Calculated properties

PET-OMAD-S (machine-learned potential) gives Ga$_2$CuTe$_4$ (space group I-42m) (orthorhombic Fmm2 starting geometry) a V/N of 28.1 Å³ per atom.
PET-OMat-S (machine-learned potential) predicts that LaYAl2 (space group P4/mmm) has a V/N of 25.4 Å³ per atom.
DFT (PBEsol) predicts that PbZn$_4$GeO$_8$ (space group C2/m) has a V/N of 11.4 Å³ per atom.
MEAM (force field) predicts that Pt$_3$V$_2$ (space group Immm) (under 4.5 GPa) has a V/N of 14.0 Å³ per atom.
MACE-MPA-0 (machine-learned potential) gives AlInZn$_3$Se$_6$ (space group R3) (+1.5% (0001) biaxial strain) a V/N of 26.3 Å³ per atom.
DFT (r2SCAN) predicts that IrLu$_3$O (space group R-3c) has a V/N of 18.7 Å³ per atom.
MS2 gives Al$_3$Ru$_4$Ti (space group P4/mmm) a V/N of 13.5 Å³ per atom.
vdW-DF3-opt2 gives Al$_2$Ag$_2$NiRhTi$_2$ (space group F222) a V/N of 15.2 Å³ per atom.
DFT (PBEsol) gives vanadium metal (space group P6$_3$/mmc) a V/N of 13.3 Å³ per atom. When V (Im-3m) is measured, the volume is 13.85 Å³/atom (300 K, diffraction).
vdW-DF-cx predicts that Pb3HgTe4 (space group P4/mmm) (at 8 GPa) has a V/N of 28.8 Å³ per atom.
DFT (PBEsol) gives AlSc$_3$N$_4$ (space group P2$_1$/m) a V/N of 10.5 Å³ per atom.
DFT (r2SCAN) predicts that Cu4SnGeTe6 (space group Cm) (-0.5% uniaxial strain along [010]) has a V/N of 27.7 Å³ per atom.
PET-OMat-S (machine-learned potential) gives Zn$_2$Ga$_3$Y$_3$N$_2$ (space group R-3m) a V/N of 19.6 Å³ per atom.
DFT (PBEsol) predicts that GaHf$_2$Si$_2$ (space group Immm) has a V/N of 16.5 Å³ per atom.
SevenNet-l3i5 (machine-learned potential) predicts that In$_4$AuCo$_2$Ti$_4$ (space group P2/m) has a V/N of 17.9 Å³ per atom.
DFT (PBEsol) gives Cu$_6$AgNi (space group P2/m) a V/N of 11.9 Å³ per atom.
PET-OMat-S (machine-learned potential) predicts that ZnLiNaS$_2$ (space group P3m1) has a V/N of 18.7 Å³ per atom.
r2SCAN+D3(BJ) predicts that tantalum(IV) selenide (space group Fmm2) has a V/N of 22.4 Å³ per atom. As measured, TaSe2 (P63/mmc) has a volume of 21.67 Å³/atom (diffraction).
SG4 gives PtNi$_3$V$_6$ (space group Amm2) (under 8 GPa) a V/N of 11.9 Å³ per atom.
r2SCAN+D3(BJ) gives C$_{18}$H$_{12}$N$_2$Se$_2$ (space group P-1) (remark: doubtful: it relaxed to a cell whose proportions differ from the given one's by over 8%) a V/N of 10.7 Å³ per atom.
r2SCAN+D3(BJ) gives C$_{14}$H$_{18}$Br$_2$N$_2$Pd (space group P-1) a V/N of 10.0 Å³ per atom. Measurements on C14H18Br2N2Pd (P-1) find a volume of 10.39 Å³/atom (100 K, diffraction).
DFT (r2SCAN) predicts that NbIrLaO$_6$ (space group P-31c) has a V/N of 13.9 Å³ per atom.
hybrid DFT (HSE06) predicts that BiAuBa (space group P6$_3$/mmc) has a V/N of 33.1 Å³ per atom. Measurements on it find a volume of 31.84 Å³/atom (diffraction).
PET-OMat-S (machine-learned potential) gives Zn3PrBi2 (space group P-3m1) (+1.2% biaxial strain in the (0001) plane) a V/N of 24.5 Å³ per atom.
DFT (r2SCAN) predicts that MoTi$_2$Ge$_6$ (space group C222) has a V/N of 15.5 Å³ per atom.
PET-OMAD-S (machine-learned potential) gives SnPTe$_3$ (space group P-1) a V/N of 29.4 Å³ per atom.
rev-vdW-DF2 gives skutterudite Ru$_4$LaSb$_{12}$ a V/N of 24.9 Å³ per atom.
DFT (PBEsol) predicts that dizirconium silicide (space group P6$_3$/mmc) has a V/N of 18.4 Å³ per atom. Experiment gives Zr2Si (I4/mcm) a volume of 19.39 Å³/atom (diffraction).
PET-OMat-S (machine-learned potential) gives RuPbO$_3$ (space group Pnma) (under 6 GPa) (remark: doubtful) a V/N of 12.2 Å³ per atom.
PET-OMat-S (machine-learned potential) predicts that Cd7S2Se2Te3 (space group C2/m) has a V/N of 25.2 Å³ per atom.
mBEEF gives CdMg$_3$KP$_3$ (space group Pmm2) a V/N of 23.9 Å³ per atom.
rev-vdW-DF2 predicts that Au$_2$ScYSi$_2$ (space group P3m1) has a V/N of 18.9 Å³ per atom.